Calculated properties

At the GGA-PBE level, Y4AsO4Cl in P2/m, monoclinic shows an atomic volume of 17 Å^3/atom.
According to GGA-PBEsol, In2Ga3BN6 in P3m1, trigonal has an atomic volume of 12 Å^3/atom.
According to GGA-PBEsol, ferroelectric LiNbO3 in R3c, rhombohedral (+0.8% uniaxial deformation along [0001]) has an atomic volume of 11 Å^3/atom. Measurements on unstrained LiNbO3 (R3c) find a volume of 10.63 Å³/atom (293 K, diffraction).
According to WC, B1 ScN (+1.5% uniaxial deformation along [001]) has an atomic volume of 11 Å^3/atom. As measured, unstrained ScN (Fm-3m) has a volume of 10.94 Å³/atom (diffraction).
At the vdW-DF-cx level, Te in Pm-3m, cubic shows an atomic volume of 32 Å^3/atom. When Te (P3121) is measured, the volume is 33.99 Å³/atom (diffraction).
At the AM05 level, Li2TaNbO6 in Amm2 shows an atomic volume of 14 Å^3/atom.
According to GGA-PBEsol, Cu2AuAl in Fm-3m has an atomic volume of 14 Å^3/atom.
According to GGA-PBEsol, PtCu5Al6 in Pmmm, orthorhombic has an atomic volume of 13 Å^3/atom.
At the GGA-PBE level, HfNbCN in P4/mmm, tetragonal ((001) plane strained biaxially by +0.5%) shows an atomic volume of 12 Å^3/atom.
According to r²SCAN, B2 CoAl has an atomic volume of 11 Å^3/atom.
At the GGA-PBEsol level, YInAl2As4 in P4/mmm, tetragonal shows an atomic volume of 21 Å^3/atom.
According to PBE+D4, BiSbTe3 in R3m (-0.75% uniaxial strain along [1-100]) has an atomic volume of 33 Å^3/atom.
At the r²SCAN level, rock-salt SnTe in Fm-3m shows an atomic volume of 32 Å^3/atom. In the lab, it shows a volume of 31.55 Å³/atom (diffraction).
According to GGA-PBE, ScYSi2O7 in C2, monoclinic has an atomic volume of 12 Å^3/atom.
At the GGA-PBEsol level, IrMn in C2/m (-0.75% biaxial strain in the (001) plane) shows an atomic volume of 13 Å^3/atom. In the lab, unstrained IrMn (P4/mmm) shows a volume of 13.53 Å³/atom (diffraction).
According to GGA-PBEsol, MnNiF4 in Cmmm has an atomic volume of 12 Å^3/atom.
At the GFN1-xTB (tight binding) level, ordered Si0.5Ge0.5 in P-6m2, hexagonal ((0001) plane strained biaxially by -0.8%) shows an atomic volume of 23 Å^3/atom.
At the GGA-PBE level, body-centered cubic Na shows an atomic volume of 37 Å^3/atom. Measurements on it find a volume of 37.71 Å³/atom (5 K, diffraction).
At the PBE+D3(BJ) level, LiTi3S6 in P-3m1, trigonal shows an atomic volume of 17 Å^3/atom.
At the PBE+D3(BJ) level, InGa3Te4 in P3m1 (-2% biaxial strain in the (0001) plane) shows an atomic volume of 30 Å^3/atom.
According to PET-OMat-S (machine-learned potential), AgAuClBr in P3m1, trigonal has an atomic volume of 29 Å^3/atom.
According to MACE-MPA-0 (machine-learned potential), AuNiSn2 in P-6m2, hexagonal has an atomic volume of 21 Å^3/atom.
According to GGA-PBE, NbWO4 in Cmmm, orthorhombic (-1.6% uniaxial deformation along [100]) has an atomic volume of 12 Å^3/atom.
At the GGA-PBEsol level, CuCrTiS4 in Imma shows an atomic volume of 17 Å^3/atom.